ordered Ba0.5Sr0.5F2 in R-3m, no. 166 | PBEsol (remark: doubtful) | direction-averaged hole mass m_h (harmonic mean): 4.828 m0
HfSnS4 in P3m1, no. 156 | rev-vdW-DF2 | direction-averaged hole mass m_h (harmonic mean): 0.861 m0
CuZnO2 in P-4m2, no. 115 | MACE-MPA-0 (machine-learned potential) | atomic volume: 12.1 Å3/atom
Hf3C2 in P6_3/mmc, no. 194 | SCAN | theoretical VBM–CBM gap: 0.00 eV
Cs2NaLaCl6 in P4/mmm, no. 123, P4/mmm chemical order, 33% hetero-pairs | PBEsol | total energy with respect to the Fm-3m-ordered phase: 50.75 meV/atom
Sc4Zr2Ni2In in Immm, no. 71 | PBE | magnetic moment: 0.00 μ_B/atom
CsCu2Br3 in Cmcm, no. 63 | PBE+D3 (remark: doubtful: it relaxed to a cell whose proportions differ from the given one's by over 8%) | atomic volume: 29.3 Å3/atom [experimental value: volume = 29.52 Å³/atom (diffraction)]
Heusler MnNi2Ge in Fm-3m | r2SCAN | magnetic moment: 1.09 μ_B/atom
Ag2MgHgAs2S6 in P1, no. 1 | r2SCAN | heat of formation: -0.42 eV/atom
CuInBr4 in C2/m, no. 12, P = 1.5 GPa | PBE+D3(BJ) | cell parameter a: 12.18 Å | b lattice parameter: 3.843 Å | c-axis lattice parameter: 6.572 Å | density ρ: 5.472 g cm⁻³ | mean nearest-neighbor separation: 2.644 Å | distance from indium to the closest atom in its first coordination shell: 2.634 Å
ordered Sn0.5625Si0.4375 in Cmm2, no. 35 | PBEsol | distance from Sn to its farthest first-shell neighbor: 2.775 Å
TiTaCo6 in P4/mmm | SevenNet-0 (machine-learned potential) | atomic volume: 11.8 Å3/atom
HfFe6Ga6 in Immm, no. 71 | LDA | distance from Fe to its farthest first-shell neighbor: 2.541 Å
Pb4S2SeTe in Pm, no. 6 | rev-vdW-DF2 | theoretical VBM–CBM gap: 0.50 eV
Mg2CdZnTe4 in R3m, no. 160 | MACE-MPA-0 (machine-learned potential) | heat of formation: -0.69 eV/atom
CsCl-type AuY | MACE-MPA-0 (machine-learned potential) | speed of sound (longitudinal, polycrystalline): 3.541 km s⁻¹ | transverse elastic wave velocity in the polycrystal: 1.807 km s⁻¹ | Θ_D (elastic): 210.4 K
Hf3P2S3 in P-62m, no. 189 | PBE (remark: doubtful: it includes the strain energy of another functional's geometry) | heat of formation: -1.20 eV/atom
CsLaCl4 in R-3m, no. 166 | PBEsol | heat of formation: -2.32 eV/atom
WTiC2 in P-6m2, no. 187 | PET-OMat-S (machine-learned potential) | heat of formation: -0.36 eV/atom
CoNi3Ge2Si2 in Pm, +2.4% biaxial strain in the (001) plane, other dimensions held | PBEsol | density of states within about 0.2 eV of the Fermi energy: 0.305 states/eV per atom | E(ε) − E(0): 16.97 meV/atom | ⟨σ_∥⟩ (tension positive): 8.718 GPa
TaMoSTe3 in P3m1, no. 156 | rev-vdW-DF2 | density of states within about 0.2 eV of the Fermi energy: 0.617 states/eV per atom
In4Te2SeS in Cm, no. 8, (100) in-plane biaxial strain of -2.25%, no out-of-plane cell relaxation | PBE | E(ε) − E(0): 6.180 meV/atom | ⟨σ_∥⟩ (tension positive): -1.478 GPa
ordered Sn0.25Si0.75O2 in C2, no. 5 | PBEsol (remark: without LO-TO splitting) | maximum zone-center phonon frequency (no LO-TO splitting): 1161 cm-1
In2GeSiO7 in Cm, no. 8, -0.75% equibiaxial strain in (100) | MACE-MPA-0 (machine-learned potential) | atomic volume: 12.8 Å3/atom